First-principles data

We ran PET-MAD-S 1.6 (machine-learned potential) on C1 N3 Zr6 (R3) (uniaxially strained by +0.75% along [0001]) and found that its V/N is 14.8 Å3/atom. When body-centered tetragonal tin (I4/mmm) (uniaxially strained by -3.6% along [100]) is calculated with MACE-MPA-0 (machine-learned potential), the V/N is 27.6 Å3/atom. When unstrained Sn (I4/mmm) is measured, the volume is 29.51 Å³/atom (diffraction). When B20 CoGe (P213) (at 2 GPa) is calculated with PET-MAD-S 1.6 (machine-learned potential), the V/N is 11.8 Å3/atom. We ran SevenNet-0+D3(BJ) (machine-learned potential) on paraelectric LN and found that its V/N is 10.9 Å3/atom. Experiment gives it a volume of 10.29 Å³/atom (diffraction). We ran LDA on Ag3 Cu3 Sn2 (Pmm2) and found that its V/N is 15.6 Å3/atom. We ran PBE on STO (Amm2) and found that its V/N is 12.3 Å3/atom. Experimentally, SrTiO3 (Pm-3m) has a volume of 11.91 Å³/atom (diffraction). We ran PET-OMAD-S (machine-learned potential) on Ge4 Hf1 Ta1 Zr2 (Pmmm) ((010) plane strained biaxially by +0.5%) and found that its V/N is 18.1 Å3/atom. When Hf2 La1 Na1 O6 (I-42m) ((110) plane strained biaxially by -2%) is calculated with PBE, the V/N is 13.1 Å3/atom. When W3Mo (P2/m) (-1.6% biaxial strain in the (100) plane) is calculated with PET-OMAD-S (machine-learned potential), the V/N is 15.4 Å3/atom. When Al8 As1 P7 (Pmm2) (uniaxially strained by +1% along [010]) is calculated with GFN1-xTB (tight binding), the V/N is 21.5 Å3/atom. When trigonal tellurium is calculated with PBE+D3(BJ), the V/N is 31.8 Å3/atom. Measurements on Te (P3121) find a volume of 33.94 Å³/atom (diffraction). When Mn1 O6 Sr2 Ti1 (Fm-3m) ((001) plane strained biaxially by +1.2%) is calculated with LDA, the V/N is 11.1 Å3/atom. When As2 Ga4 P1 Sb1 (Amm2) is calculated with PET-MAD-S 1.6 (machine-learned potential), the V/N is 23.6 Å3/atom. We ran LDA on Ga6 Se7 (P2_1/m) and found that its V/N is 20.7 Å3/atom. We ran PET-OMAD-S+D3(BJ) (machine-learned potential) on ZnGa2S4 (Fd-3m) and found that its V/N is 17.8 Å3/atom. We ran GFN1-xTB (tight binding) on Al1 Ga2 In3 N6 (P3m1) and found that its V/N is 14.9 Å3/atom.